Simulation summary

Formula & Space group & Case & Method & Remark & Result & experiment \\
\hline
trigonal ScCuS$_{2}$ & #156 & +1.6% uniaxial strain along [0001] & DFT (LDA) & - & harmonic mean of the directional hole effective masses 0.373 mₑ; strain energy per atom 1.754 meV atom⁻¹; σ (uniaxial, tension positive) 2.254 GPa & - \\
MoP & P-6m2 & +1.6% uniaxial strain along [0001] & AM05 & - & electronic density of states near the Fermi level (within about 0.2 eV) 0.370 states/eV per atom; mean carrier speed at the Fermi energy 6.498 10⁵ m/s; direction-averaged ω$_{p}$ 5.632 eV; unscreened plasma energy in the basal plane 5.286 eV; Drude plasma frequency for light polarized along c 6.266 eV; directionally averaged resistivity–mean free path product 11.00 10⁻¹⁶ Ω m² & - \\
tetragonal YGaN$_{2}$ & #115 & - & DFT-PBEsol & - & cell parameter a 3.458 Å; cell parameter along the c axis 4.832 Å; D$_{calc}$ 5.363 g/cm³; average distance from each atom to its closest neighbor 2.065 Å; shortest Ga nearest-neighbour distance 2.016 Å; largest Ga–ligand distance in the first coordination shell 2.016 Å & - \\
B1 MgO & - & -1% biaxial strain in the (110) plane & DFT-PBEsol & - & V/N 9 Å³/atom & unstrained MgO (Fm-3m): volume 9.35 Å³/atom (300 K, diffraction) \\
face-centered cubic Ir & - & - & AM05 & - & electronic density of states near the Fermi level (within about 0.2 eV) 0.906 states/eV per atom; mean carrier speed at the Fermi energy 7.978 10⁵ m/s; Hill shear modulus 249.9 GPa; Hill-averaged Young's modulus 618.0 GPa; elastic stiffness c11 654.6 GPa; elastic stiffness c12 259.3 GPa & shear modulus 214 GPa, Young's modulus 517 GPa, C11 580 GPa (single crystal, 300 K), C12 242 GPa (fcc, 298 K) \\
trigonal Ba$_{3}$ZnCd$_{2}$ & #164 & - & PET-OMAD-S (machine-learned potential) & - & Hill shear modulus 13.51 GPa; Hill-averaged Young's modulus 33.90 GPa; highest phonon frequency at q = 0 for the cell used in the calculation 94.27 1/cm; ΔH$_{mix}$ relative to BaCd (Pm-3m) and BaZn (Pm-3m) 5.053 meV atom⁻¹; polycrystalline Poisson's ratio ν (Hill average) 0.255; isotropic aggregate V$_{P}$ 2.704 km/s & - \\
rock-salt TaC & #225 & - & DFT-r2SCAN & - & V/N 11 Å³/atom & volume 11.04 Å³/atom (diffraction) \\
CrB-type CaSi & #63 & - & DFT-PBEsol & - & cell parameter a 4.474 Å; lattice constant b 10.65 Å; cell parameter along the c axis 3.863 Å; D$_{calc}$ 2.459 g/cm³; average distance from each atom to its closest neighbor 2.740 Å; shortest Ca nearest-neighbour distance 3.049 Å & a = 4.59, b = 10.795, c = 3.91 Å (diffraction, on the paper's own axes), density 2.39 g/cm³ \\
HfNiSn half-Heusler & - & - & SCAN & - & calculated energy band gap 0.5 eV & band gap 0.49 eV (roughly, above 200 K, from the activation of conduction, on a single crystal) \\
tetragonal ScAlN$_{2}$ & #115 & +1.5% biaxial strain in the (100) plane & WC & - & harmonic mean of the directional hole effective masses 1.863 mₑ & - \\
InAlSb2 & P-4m2 & -0.75% biaxial strain in the (001) plane & PET-OMAD-S (machine-learned potential) & - & strain energy per atom 0.699 meV atom⁻¹; direction-averaged in-plane stress σ$_{ip}$ (positive for tension) -0.465 GPa & - \\
ZrVN2 & R-3m & - & DFT-PBEsol & - & electronic density of states near the Fermi level (within about 0.2 eV) 0.484 states/eV per atom; mean carrier speed at the Fermi energy 4.467 10⁵ m/s; Hill shear modulus 165.1 GPa; Hill-averaged Young's modulus 416.1 GPa; elastic stiffness c11 484.8 GPa; elastic stiffness c12 165.6 GPa & - \\
GePbC2 & P-4m2 & - & DFT-PBEsol & - & D$_{calc}$ 8.554 g/cm³; average distance from each atom to its closest neighbor 2.074 Å; cell parameter a 3.446 Å; cell parameter along the c axis 4.968 Å; mean distance d$_{avg}$ of the 4 nearest atoms from the Pb site 2.241 Å & - \\
antifluorite Na2Se & Fm-3m & +1.5% uniaxial strain along [001] & DFT-PBEsol & without LO-TO splitting & top zone-centre optical mode 177 1/cm & - \\
tetragonal GaB$_{2}$N$_{2}$P & #119 & +1.2% biaxial strain in the (001) plane & MACE-MPA-0 (machine-learned potential) & - & strain energy per atom 1.415 meV atom⁻¹; direction-averaged in-plane stress σ$_{ip}$ (positive for tension) 1.932 GPa & - \\
Cu3Au-type PdCu$_{3}$ & - & +0.8% biaxial strain in the (001) plane & DFT-PBEsol & - & ρ$_{0λ}$ along c 7.979 10⁻¹⁶ Ω m²; strain energy per atom 0.790 meV atom⁻¹; direction-averaged in-plane stress σ$_{ip}$ (positive for tension) 1.258 GPa & - \\
WNbC & R3m & - & DFT-r2SCAN & - & electronic density of states near the Fermi level (within about 0.2 eV) 0.554 states/eV per atom; mean carrier speed at the Fermi energy 5.135 10⁵ m/s & - \\
Sc2O3 & P-3m1 & - & DFT-r2SCAN & doubtful: it includes the strain energy of another functional's geometry & ΔH$_{f}$ -3.8 eV per atom & Sc2O3 (Ia-3): formation enthalpy -1906.7 kJ/mol, or -3.9523 eV/atom (298 K) \\
tetragonal BeCu$_{2}$S$_{2}$ & #139 & - & DFT-PBEsol & without LO-TO splitting & top zone-centre optical mode 316 1/cm & - \\
alpha-BeSO$_{4}$ & - & +1% biaxial strain in the (001) plane & DFT-PBEsol & - & V/N 12 Å³/atom & unstrained BeSO4 (I-4): volume 11.59 Å³/atom (diffraction) \\
rhombohedral TaHfC$_{2}$ & #166 & on the lattice of TaNbC2 & rev-vdW-DF2 & - & calculated energy band gap 0.0 eV & - \\
B1 BaSe & - & - & DFT-PBEsol & - & cell parameter a 6.565 Å; D$_{calc}$ 5.077 g/cm³; average distance from each atom to its closest neighbor 3.283 Å; shortest Ba nearest-neighbour distance 3.283 Å; largest Ba–ligand distance in the first coordination shell 3.283 Å & a = 6.59 Å (powder, X-ray diffraction), density 5.02 g/cm³ (cubic, 298 K) \\
rhombohedral MgZnSe$_{2}$ & #160 & - & DFT-PBEsol & without LO-TO splitting & top zone-centre optical mode 294 1/cm & - \\
scheelite-type BaMoO$_{4}$ & #88 & at 6 GPa & DFT (LDA) & - & V/N 15 Å³/atom & BaMoO4 (I41/a) at ambient pressure: volume 16.67 Å³/atom (298 K, diffraction) \\